DFT results

Ca2HfO4 (I4/mmm) was studied in TASK, where its hole effective mass (harmonic mean over directions) equals 1.439 m₀.
Within PET-OMat-S (machine-learned potential), IrAg6 (I4/mmm) (remark: without LO-TO splitting) is found to have a top zone-centre optical mode of 165 cm⁻¹.
Within DFT (r2SCAN), Zr2Ni3Si4 (P-3m1) (remark: doubtful: the average over energy may be far from the value at the Fermi level itself, and can even change the other way) is found to have a DOS within ~0.2 eV of EF of 0.379 states/eV per atom.
Within hybrid DFT (HSE06), WRu (Pm-3m) (on the lattice of TiRu) is found to have a calculated band gap of 0.00 eV. In the lab, unstrained WRu (phase not stated) shows a band gap of 0 eV (a metal, no gap).
Within MACE-MPA-0 (machine-learned potential), CdYPd5AsP (P4mm) is found to have a frequency of the lowest Γ-point optical mode (negative values denote imaginary frequencies) of 59.01 cm⁻¹.
Within LDA (VWN), CoRuAl (I4mm) is found to have a calculated band gap of 0.00 eV.
Within hybrid DFT (HSE06), HfZrSi4C6 (Cm) (-1% equibiaxial strain in (001)) is found to have a calculated band gap of 1.22 eV.
Mn2Ti2CSi2 (I4/mmm) was studied in DFT-PBEsol, where its volume equals 12.4 A^3/atom.
Within DFT (r2SCAN), ZnAl4Sb4S (R3m) (at the lattice parameters of ZnAl4As4S) is found to have an electron effective mass of 0.24 m₀.
Within EAM (force field), Ni5PdAl2 (I4/mmm) is found to have a volume of 12.9 A^3/atom.
Within DFT (r2SCAN), Li2PbCrO4 (I-42m) is found to have a volume of 12.1 A^3/atom.
molybdenum tetrabromide (MoBr4) (C2/m) (uniaxial [001] strain of +0.8%) was studied in PBEsol+DMFT, where its calculated band gap equals 0.00 eV.
Within DFT (r2SCAN), thortveitite-type indium disilicate (uniaxial [001] strain of -1.6%) is found to have an electron effective mass of 0.38 m₀.
Cd2InSbO6 (R3) (uniaxial [0001] strain of +2.25%) was studied in sX-LDA, where its calculated band gap equals 2.15 eV.
SnC2Si13 (P-42m) was studied in GFN1-xTB (tight binding), where its Voigt–Reuss–Hill shear modulus equals 46.21 GPa, its aggregate Young's modulus Y (VRH) equals 120.7 GPa, its C11 equals 148.2 GPa, its C12 equals 81.24 GPa, its C13 equals 81.13 GPa and its C33 equals 146.7 GPa.
Within r2SCAN+SOC, Pd6AuCu (P4/mmm) (+2.4% axial strain along [001] at fixed cross-section) is found to have a calculated band gap of 0.00 eV.
Within DFT (r2SCAN), Ni2AgS4 (P2/m) is found to have a volume of 17.1 A^3/atom.
CuSeF (C2/m) was studied in r2SCAN+D3(BJ), where its calculated band gap equals 0.00 eV.
Within hybrid DFT (HSE06), SrTiPb2O6 (F-43m) is found to have an electron effective mass of 0.36 m₀.
RuSbP (Pmn2_1) was studied in SevenNet-l3i5 (machine-learned potential), where its incompressibility equals 142 GPa.
Within hybrid DFT (HSE06), Zr2NbCo2 (Immm) is found to have a volume of 16.6 A^3/atom.
Tl2O (R-3m) (+0.75% uniaxial strain along [11-20]) was studied in rev-vdW-DF2, where its hole effective mass (harmonic mean over directions) equals 0.171 m₀, its strain energy per atom equals 0.113 meV atom⁻¹ and its axial stress under uniaxial loading (tensile positive) equals 0.285 GPa.
Hf2TiPd4P4 (Pm) (-2.25% uniaxial strain along [001], other dimensions held) was studied in hybrid DFT (HSE06), where its calculated band gap equals 0.00 eV.
Mg3TaAu4 (P4/mmm) was studied in OFR2, where its ΔHf equals -0.40 eV atom⁻¹.
Within PET-OMat-S (machine-learned potential), La6MoO12 (R-3) (remark: without LO-TO splitting) is found to have a top zone-centre optical mode of 667 cm⁻¹.
Sr2LuNbO6 (C2/m) was studied in MACE-MPA-0 (machine-learned potential), where its volume equals 14.2 A^3/atom.
Within r2SCAN+D3(BJ), C10H6S2 (P-1) (under 1.5 GPa) is found to have a calculated minimum direct band gap of 2.409 eV.
C2H7N3Se2 (P-1) was studied in r2SCAN+D3(BJ), where its electron effective mass equals 1.46 m₀.
AlGaO3 (C2/c) (at the lattice parameters of ScGaO3) was studied in DFT (r2SCAN), where its calculated band gap equals 2.36 eV. In the lab, AlGaO3 (alloy, R-3c) shows a band gap of 6.45 eV (film, XPS energy-loss onset).
Na2InBS4 (I-4) was studied in PET-OMAD-S (machine-learned potential), where its Voigt–Reuss–Hill shear modulus equals 12.67 GPa, its aggregate Young's modulus Y (VRH) equals 34.35 GPa, its C11 equals 86.91 GPa, its C12 equals 25.10 GPa, its C13 equals 36.25 GPa and its C33 equals 34.74 GPa.
LiBGeS4 (C2) was studied in WC (remark: doubtful: it includes the strain energy of another functional's geometry), where its ΔHf equals -0.51 eV atom⁻¹.
Within DFT (r2SCAN), CrV2CN2 (Fmmm) (-1% biaxial strain in the (001) plane) (remark: doubtful) is found to have a magnetic moment per atom of 0.00 μB per atom.